ordered CdSe1.5S0.5 (Pc, #7)
functional: r2SCAN+rVV10
r2SCAN-BTE phonon thermal conductivity at 300 K, maximised over all directions: 1.67 W m⁻¹ K⁻¹

rhombohedral aluminum carbide (R-3m, #166)
functional: HSE06+D3
calculated VBM–CBM gap: 2.2 eV
experiment: band gap 2.3 eV (single crystal, optical absorption)

Al2IrO6 (P42/mnm)
functional: DFT (r2SCAN)
formation energy per atom: -2.1 eV per atom

NaC6 (P-6m2, #187)
functional: DFT (r2SCAN)
formation energy per atom: 0.0 eV per atom

ScZrNbMoC4 (P3m1)
functional: DFT (r2SCAN)
volume: 12 Å³/atom

TaCu2TlTe4 (Ama2, #40)
functional: hybrid DFT (HSE06)
calculated VBM–CBM gap: 1.4 eV

SnPd5Ge2 (I4/mcm, #140)
functional: r2SCAN, from the Fermi surface
⟨ħω_p⟩: 4.15 eV

Ta3Cu4AgO12 (P-1, #2)
functional: r2SCAN+U
bulk modulus B: 210 GPa

Ti2LiN3 (C2/m, #12)
functional: DFT (r2SCAN)
volume: 9 Å³/atom

CuAu-type In0.5Ga0.5As, temperature: 300
functional: Boltzmann equation in r2SCAN+rVV10
average lattice thermal conductivity at 300 K (r2SCAN+rVV10): 21.0 W m⁻¹ K⁻¹
lattice thermal conductivity along the least conductive direction at 300 K (BTE, r2SCAN): 19.14 W m⁻¹ K⁻¹
lattice thermal conductivity anisotropy ratio κ_max/κ_min at 300 K (BTE, r2SCAN): 1.14
mean fractional phonon linewidth at T = 300 K from r²SCAN Boltzmann transport calculations: 0.80 %
r2SCAN BTE coherent share of κ_lat at 300 K: 0.00 %
experiment: In0.5Ga0.5As (alloy, F-43m): thermal conductivity 0.05 W/(cm K) (polycrystal, lattice part, minimum of the alloy series)

Be15Pd2Li (P3m1, #156)
functional: DFT (r2SCAN)
shear modulus of elasticity: 133 GPa
Young's modulus E: 297 GPa

Ta4NaK3O12 (R3m, #160)
functional: DFT (r2SCAN)
ρ_calc: 6.95 g/cm3
formation energy ΔEcp relative to the most competing phases: 7 meV atom⁻¹
E_coh: 6.39 eV per atom